With r²SCAN, we obtain for Cu5S4Te [R3m, no. 160] (remark: without LO-TO splitting) a highest zone-center phonon frequency of 345 cm⁻¹.

With r2SCAN+D3(BJ), we obtain for RbGaSbH [P3m1, no. 156] (remark: without LO-TO splitting) a highest zone-center phonon frequency of 1631 cm⁻¹.

Calculations on Sr2SiO4 [I4/mmm] with GGA-PBEsol (remark: without LO-TO splitting) yield a highest zone-center phonon frequency of 612 cm⁻¹.

With r²SCAN, we obtain for NiAs-type TiSe (-1% (11-20) biaxial strain) (remark: without LO-TO splitting) a highest zone-center phonon frequency of 273 cm⁻¹.

With SG4, we obtain for SrLa2Cu [P4mm, no. 99] (remark: without LO-TO splitting) a highest zone-center phonon frequency of 119 cm⁻¹.

Calculations on Pt2CuAl [Cmmm, no. 65] with PET-MAD-S 1.6 (machine-learned potential) (remark: without LO-TO splitting) yield a highest zone-center phonon frequency of 271 cm⁻¹.

With r²SCAN, we obtain for Ra2LaMoO6 [Fm-3m, no. 225] (-0.5% (001) biaxial strain) (remark: without LO-TO splitting) a highest zone-center phonon frequency of 759 cm⁻¹.

Calculations on Ta2Nb3HfC6 [P3m1, no. 156] with MACE-MPA-0 (machine-learned potential) (remark: without LO-TO splitting) yield a highest zone-center phonon frequency of 685 cm⁻¹.

With GGA-PBEsol, we obtain for Tl2ZrBr6 [C2/m, no. 12] (remark: without LO-TO splitting) a highest zone-center phonon frequency of 221 cm⁻¹.

Calculations on Ca3AlO [Pm-3m, no. 221] with HSE (remark: without LO-TO splitting) yield a highest zone-center phonon frequency of 282 cm⁻¹.

Calculations on Cu5In [C2/m, no. 12] with GGA-PBEsol (remark: without LO-TO splitting) yield a highest zone-center phonon frequency of 238 cm⁻¹.

Calculations on Li2LuBiTe4 [P2/m, no. 10] with r²SCAN (remark: without LO-TO splitting) yield a highest zone-center phonon frequency of 198 cm⁻¹.

Calculations on IrPt [R-3m, no. 166] with HSE (remark: without LO-TO splitting) yield a highest zone-center phonon frequency of 206 cm⁻¹.

Calculations on Rb2TlI3 [Immm, no. 71] (-0.75% (001) biaxial strain) with PET-OMat-S (machine-learned potential) (remark: without LO-TO splitting) yield a highest zone-center phonon frequency of 81 cm⁻¹.

With GGA-PBEsol, we obtain for NbWRu6Si4 [I4/mmm, no. 139] (uniaxial [001] strain of -0.5%) (remark: without LO-TO splitting) a highest zone-center phonon frequency of 421 cm⁻¹.

In experiments on SiSe2 (bulk chain structure of edge-sharing tetrahedra, Ibam) at ambient pressure, the highest zone-centre phonon is 515 cm⁻¹ (Raman). Calculations on SiSe2 [Ibam, no. 72] (6 GPa) with HSE06+D3(BJ) (remark: without LO-TO splitting) yield a highest zone-center phonon frequency of 537 cm⁻¹.